First-principles data

formula, symmetry, system, theory, remark, result, measured
ordered MoS₁.₅Se₀.₅, -, "two-dimensional structure, +0.5% biaxial strain in its plane", SCAN, -, "hole mass (harmonic mean over directions) 2.675 m_e; energy relative to the unstrained cell 0.827 meV/atom; mean in-plane stress, positive in tension 0.795 N/m", -
rhombohedral potassium zinc phosphide (K₄ZnP₂), #166, +3% shear strain between [0001] and [1-100], DFT (PBE), doubtful, hole mass (harmonic mean over directions) 2.513 m_e, -
monoclinic Sc₂NbSbO₈, #8, -, MACE-MPA-0 (machine-learned potential), -, shear modulus (Hill average) 53.30 GPa; Young's modulus (Hill average) 142.6 GPa; Poisson's ratio (Hill average) 0.338; longitudinal speed of sound in a polycrystal 7.163 km/s; transverse speed of sound in a polycrystal 3.548 km/s; elastic Debye temperature 490.3 K, -
orthorhombic AlBN₂, #44, -, r2SCAN+D3(BJ)-ATM, -, calculated smallest direct gap 3.311 eV, -
TiTaGeSi3, C2, at 1.5 GPa, DFT (PBEsol), -, volume 14.3 Å³ per atom, -
Ge4S3Se, Imm2, -, rev-vdW-DF2, -, volume 20.9 Å³ per atom, -
BCT-ZnO, -, -, PET-OMat-S (machine-learned potential), without LO-TO splitting, top optical phonon 553 cm⁻¹, "ZnO (P63mc): highest zone-centre phonon = 552 cm⁻¹ (the silent B1 mode, at 10 K, by inelastic neutron scattering, on a single crystal)"
orthorhombic titanium molybdenum silicide (Ti₃MoSi₄), #47, -2.25% biaxial strain in the (010) plane, PET-OMat-S (machine-learned potential), -, "energy relative to the unstrained cell 14.79 meV/atom; mean in-plane stress, positive in tension -7.474 GPa", -
rhombohedral BaTiO₃, -, -1% biaxial strain in the (0001) plane, DFT (PBEsol), -, lattice constant a 5.593 Å; lattice constant c 6.969 Å; density 6.154 g/cm³; mean distance to the nearest neighbour 2.062 Å; shortest distance from Ba to its first shell of neighbours 2.768 Å; longest distance from Ba to its first shell of neighbours 2.892 Å, "unstrained BaTiO3 (phase II): density = 6.02 g/cm³ (calculated density, as from X-ray cell); unstrained BaTiO3 (rhombohedral, R3m): a = 5.656, c = 6.951 Å (hexagonal axes)"
Zn2Hg2Se3Te, Pm, -2.4% uniaxial strain along [100], Stillinger-Weber (force field), -, volume 26.3 Å³ per atom, -
orthorhombic cesium rubidium platinum sulfide (CsRbPt₃S₄), #63, -, DFT (PBEsol), -, hole mass (harmonic mean over directions) 1.135 m_e; energy relative to the Fmm2 order 0.225 meV/atom, -
TaNb2N3, Immm, at 4 GPa, DFT (r2SCAN), -, longest distance from Ta to its first shell of neighbours 2.193 Å; change in volume -1.237 %, -
InGa2BN4, Cm, at 10 GPa, DFT (PBEsol), -, volume 10.3 Å³ per atom, -
tetragonal NaLaPI, #123, -, GW (G₀W₀@PBE), -, calculated smallest direct gap 0.351 eV, -
monoclinic vanadium oxide (V₅O₁₂), #5, on the lattice of Nb5O12, DFT (r2SCAN), -, net moment 0.06 μB per atom, -
In2GaAlP4, I-4, -2% biaxial strain in the (100) plane, DFT (PBEsol), -, lattice constant c 11.05 Å; density 4.212 g/cm³; mean distance to the nearest neighbour 2.392 Å; shortest distance from Ga to its first shell of neighbours 2.346 Å; longest distance from Ga to its first shell of neighbours 2.348 Å; strain normal to the (100) plane 2.037 %, -